Q: What does DFT-r2SCAN give for PrBiHf2O7 [Cc, No. 9] (temperature: 300)?
A: The r2SCAN-BTE orientationally averaged lattice thermal conductivity at room temperature in the isotopically pure limit is 1.10 W/m-K, the fractional four-phonon contribution to the inverse lifetime of heat-carrying phonons at room temperature from Boltzmann transport theory at the r2SCAN level is 18.7 % and the r2SCAN BTE mean free path Λ50 at 50% thermal conductivity accumulation at room temperature is 11.4 nm.

Task: estimate the r2SCAN+rVV10 result for SbAsSe3 [P3m1].
Answer: magnetization M 0.00 Bohr magnetons per atom

Task: estimate the Boltzmann equation in r2SCAN result for CuNb3O8 [Ibam] (temperature: 300).
Answer: orientation-averaged phonon thermal conductivity at room temperature from r²SCAN Boltzmann transport calculations 3.12 W/m-K, lowest directional κL at room temperature (r2SCAN) 2.51 W/m-K, r2SCAN anisotropy ratio (max/min) of the lattice thermal conductivity κL at room temperature 1.5, mean phonon Γ/ω (r2SCAN, 300 K) 4.0 % and ratio of coherence conductivity κc to total lattice thermal conductivity κL at room temperature (BTE with the r2SCAN functional) 30.37 %

Task: estimate the DFT-r2SCAN result for Zn4P6N12S [I-43m, No. 217].
Answer: density 3.93 g/cm³, E_hull (compound itself excluded from the hull) -82 meV per atom and cohesive energy of the solid 4.45 eV per atom
When it is measured, the density is 3.86 g/cm³ (cubic, X-ray density from lattice parameter).

Q: What does DFT-PBEsol give for a (023) slab of NbMo2C2 [Cmcm, No. 63]?
A: The surface energy is 2.36 J/m².

Task: estimate the DFT-r2SCAN result for ZnGaAlGeN4 [I-4].
Answer: bulk modulus 196 GPa

Q: What does DFT-r2SCAN give for a (001) slab of Be2Mn2Al3Rh5Se16 [P2, No. 3]?
A: The E_vac − E_VBM is 5.66 eV.

Task: estimate the r2SCAN+rVV10 result for SrDyAuSe3 [Pnma, No. 62].
Answer: ΔHf -1.70 eV per atom

Q: What does DFT-r2SCAN give for MgNi6As4 [P-6m2, No. 187]?
A: The ΔHf is -0.31 eV per atom.

Task: estimate the r2SCAN+rVV10 result for Ag2MgSiSe4 [I-42m, No. 121].
Answer: atomic volume 24.8 Å³ per atom

Task: estimate the DFT-r2SCAN result for Hf4Sb5Te3 [Pmm2, No. 25].
Answer: atomic volume 25.2 Å³ per atom

Q: What does DFT-r2SCAN give for cubic perovskite SrGeO3?
A: The bulk modulus is 193 GPa.
As measured, SrGeO3 (Pm-3m) has a bulk modulus of 194 GPa (powder X-ray diffraction in a diamond anvil cell).

Q: What does r2SCAN+U give for Ca2AgNi2V2O8(AsO4) [I41/acd]?
A: The MFP above which phonons contribute half of κL at room temperature from the Boltzmann transport equation with r²SCAN+U is 34.4 nm and the four-phonon contribution to the total scattering rate of heat-carrying phonons at room temperature (BTE, r2SCAN+U) is 6.0 %.

Q: What does DFT-r2SCAN give for AgScSe2 [R3m]?
A: The shear modulus G is 18 GPa and the E-modulus is 50 GPa.

Q: What does DFT-r2SCAN give for a (111) slab of TaB [Cmcm, No. 63]?
A: The surface energy is 3.31 J/m².

Task: estimate the r2SCAN+rVV10 result for the (100) surface of Sn3SeS2 [Pnma].
Answer: E_vac − E_VBM 4.63 eV